DFT results

We ran PBEsol+DMFT on CrTi<sub>3</sub>P<sub>4</sub> in P2/m (remark: not the ground state) and found that its calculated E<sub>g</sub> is 0.00 eV.
We ran PBEsol on ordered FeSn<sub>0.5</sub>Si<sub>0.5</sub> in P4/mmm and found that its D(E) averaged from about 0.2 eV below to about 0.2 eV above E<sub>F</sub> is 0.539 states/eV per atom, its mean magnitude of the group velocity on the Fermi surface is 2.678 10⁵ m/s, its G<sub>VRH</sub> is 70.40 GPa, its Hill Young's modulus E<sub>H</sub> is 188.5 GPa, its C12 is 103.5 GPa and its C44 is 55.93 GPa.
We ran r²SCAN+rVV10 on gamma-MoC in P-6m2 (+3.6% [0001]/[11-20] shear strain) and found that its D(E) averaged from about 0.2 eV below to about 0.2 eV above E<sub>F</sub> is 0.200 states/eV per atom, its mean magnitude of the group velocity on the Fermi surface is 5.786 10⁵ m/s, its strain energy per atom is 11.23 meV per atom and its shear stress is 9.665 GPa.
We ran r2SCAN on Fe5BSi2 in I4/mcm and found that its C13 is 94.05 GPa, its C33 is 340.6 GPa, its C44 is 88.65 GPa, its maximum local spin moment is 2.281 Bohr magnetons, its Poisson's ratio (Hill) is 0.263 and its polycrystalline longitudinal sound velocity is 6.994 km/s.
We ran LDA on NaLaTi<sub>2</sub>O<sub>6</sub> in P4/mmm (remark: doubtful: it includes the strain energy of another functional's geometry) and found that its formation energy from the elements is -3.39 eV per atom.
When Sc<sub>4</sub>Hf<sub>2</sub>TlIn in P4/mmm is calculated with HSE12s, the volume is 23.3 Å^3/atom.
We ran vdW-DF-cx on Rh<sub>4</sub>AuCd<sub>3</sub> in P4/mmm (fixed Rh<sub>4</sub>AuIn<sub>3</sub> cell) and found that its D(E) averaged from about 0.2 eV below to about 0.2 eV above E<sub>F</sub> is 1.313 states/eV per atom.
We ran WC+SOC on CaAg<sub>2</sub>S<sub>2</sub> in P-3m1 (at 20 gigapascals) and found that its electron effective mass m* is 0.19 m_0.
When Mn<sub>2</sub>FePtNi<sub>2</sub> in P4mm is calculated with r2SCAN, the net magnetization is 2.14 μ_B/atom.
When HgCN<sub>2</sub> in R-3m is calculated with PET-OMAD-S (machine-learned potential), the lowest optical phonon frequency at Γ (imaginary shown as negative) is 81.46 1/cm.
When Hg<sub>3</sub>Mg<sub>5</sub>S<sub>7</sub>Se in P3m1 ((0001) biaxial strain, ε<sub>∥</sub> = +2%, ε<sub>⊥</sub> = 0) is calculated with PBE0@PBE, the calculated E<sub>g</sub> is 2.13 eV.
When C<sub>6</sub>H<sub>16</sub>B<sub>2</sub>Cl<sub>4</sub>N<sub>2</sub> in P-1 (+1.5% (001) biaxial strain) is calculated with r²SCAN+D3(BJ), the electron effective mass m* is 1.09 m_0.
When Sn<sub>3</sub>PtSSe<sub>7</sub> in Cm is calculated with GW (G₀W₀@r²SCAN), the calculated minimum vertical band gap is 1.201 eV.
When AgPbSeF in P4/nmm is calculated with vdW-DF3-opt1, the elastic-constant Debye temperature T<sub>D</sub> is 207.3 K.
When Li<sub>3</sub>VO<sub>4</sub> in P2/c is calculated with PET-MAD-S 1.6+D3(BJ) (machine-learned potential), the volume is 8.2 Å^3/atom. Experiment gives Li3VO4 (Pmn21) a volume of 10.65 Å³/atom (diffraction).
When Hf4ZrRh in P4/mmm (-1% uniaxial strain along [001]) is calculated with r2SCAN, the average Poisson strain is 0.356 %.
When ZrCo<sub>5</sub>NiGe<sub>6</sub> in Cmm2 is calculated with r2SCAN, the volume is 13.1 Å^3/atom.
When Mn2Ir3Ge in P-3m1 (at 6 GPa) is calculated with r2SCAN, the elastic-constant Debye temperature T<sub>D</sub> is 374.0 K.
When VPtTe<sub>4</sub> in P2/m is calculated with LDA, the net magnetization is 0.26 μ_B/atom.
When Pb<sub>3</sub>SiO in Pm-3m is calculated with SCAN+rVV10, the calculated E<sub>g</sub> is 0.00 eV.
When Sn<sub>2</sub>HgZnS<sub>4</sub> in Cm is calculated with r2SCAN, the reciprocal of the direction-averaged inverse hole effective mass is 0.647 m_0.
We ran HSE06+D3(BJ) on C2H4FNO in P-1 and found that its calculated E<sub>g</sub> is 6.41 eV.
When YSn<sub>3</sub> in I4/mmm is calculated with PBEsol, the bulk modulus K is 62 GPa.
When Cd<sub>2</sub>Pb<sub>2</sub>SbPAs<sub>2</sub> in P1 is calculated with r2SCAN, the formation energy from the elements is -0.02 eV per atom.